Simulation summary

NaAgNi2O3 (P212121) by PBE+U => cell volume per atom 13.4 A^3/atom
tetragonal BaSr2PAs (P4mm, #99) by PBE => cell volume per atom 41.8 A^3/atom
orthorhombic GaAl2P2As (Imm2, #44) by PBEsol => cell volume per atom 21.2 A^3/atom
monoclinic Sn5Si3 (Cm, #8) by r2SCAN => cell volume per atom 29.1 A^3/atom
orthorhombic SnGe2Te3 (Immm, #71) by PBEsol => cell volume per atom 27.4 A^3/atom
tetragonal K2ReF4Cl2 (P4/mmm, #123), at a pressure of 3 GPa by PBE => cell volume per atom 19.1 A^3/atom
orthorhombic Na3ScAs2 (Cmmm, #65) by PET-MAD-S 1.6 (machine-learned potential) (remark: doubtful: it relaxed to a cell whose proportions differ from the given one's by over 8%) => cell volume per atom 29.6 A^3/atom
rhombohedral SnPbS2 (R-3m, #166) by PBE => cell volume per atom 26.6 A^3/atom
trigonal Al2AsP (P3m1, #156) by LDA => cell volume per atom 21.3 A^3/atom
cubic PdAu (Pm-3m, #221) by MACE-MPA-0 (machine-learned potential) => cell volume per atom 16.9 A^3/atom
tetragonal Sr2NbSnO6 (P4/mmm, #123) by PBEsol => cell volume per atom 13.4 A^3/atom
trigonal HfTiSi2C4 (P3m1, #156), under biaxial strain of -1.5% in the (0001) plane by PET-OMAD-S (machine-learned potential) => cell volume per atom 12.1 A^3/atom
rock salt ZnO by PBE+D3(BJ) => cell volume per atom 10.0 A^3/atom [observed: ZnO (P63mc): volume 11.90 Å³/atom (293 K, diffraction)]
fluorite CeO2 by r2SCAN => cell volume per atom 13.4 A^3/atom [observed: volume 13.19 Å³/atom (295 K, diffraction)]
NbW3Si8 (Immm) by PBE => cell volume per atom 13.9 A^3/atom
tetragonal AgO (P42/mmc, #131), under biaxial strain of -1.6% in the (001) plane by PBE => cell volume per atom 15.0 A^3/atom [observed: unstrained AgO (C2/c): volume 13.31 Å³/atom (diffraction)]